Calculated properties

When GdMnCu₄ [F-43m] is calculated with r2SCAN, the bulk modulus K is 107 GPa.
We ran r2SCAN on Ba₃Si₄P₆ [P2₁/m] and found that its bulk modulus K is 55 GPa.
We ran r²SCAN+rVV10 on LiAg₃Te [P4/nmm] and found that its bulk modulus K is 48 GPa.
When LiBeP [Pnma] is calculated with r²SCAN+rVV10, the bulk modulus K is 79 GPa.
When CuB₆Se₂ [C2/c] is calculated with r2SCAN, the bulk modulus K is 83 GPa.
We ran r²SCAN+rVV10 on Ba8AgP5 [P1] and found that its bulk modulus K is 34 GPa.
We ran r2SCAN on Ca2C3 [I-43d] and found that its bulk modulus K is 72 GPa. Experimentally, Ca2C3 (monoclinic C2/m) has a bulk modulus of 84 GPa (synchrotron powder XRD on decompression).
We ran r2SCAN on Zr₃N₁₂Te₄ [P4/nbm] (spin-restricted) and found that its bulk modulus K is 156 GPa.
When NiV₃O₈ [P1] is calculated with r²SCAN+U, the bulk modulus K is 149 GPa.
When Nb₂SiC [P6₃/mmc] is calculated with r2SCAN, the bulk modulus K is 217 GPa.
We ran r2SCAN on W₄Cu₂Ga₇Al₂Ge [P-42m] and found that its bulk modulus K is 173 GPa.
We ran r²SCAN+rVV10 on alpha-lanthanum disulfide [P2₁/c] and found that its bulk modulus K is 77 GPa.